| Crystal | Symmetry | System | experiment | Method | Result |
|---|---|---|---|---|---|
| Heusler SnFeRu2 | - | - | a = 6.202 Å (diffraction) | GGA-PBEsol | lattice constant a 6.148 Å; density 10.77 g/cm³; mean distance to the nearest neighbour 2.662 Å; shortest distance between two atoms 2.662 Å |
| monoclinic ordered Ba0.5Sr0.5O | C2/m | La substituting for Sr (LaSr), under -3.6% of biaxial strain in the (11-20) plane ({110} on the underlying cubic axes), 11.1% La | - | GGA-PBEsol | lattice constant a 6.278 Å; lattice constant b 3.839 Å; lattice constant c 6.308 Å; mean distance from the doped site to its 6 nearest neighbours 2.458 Å; change in volume per atom -0.377 % |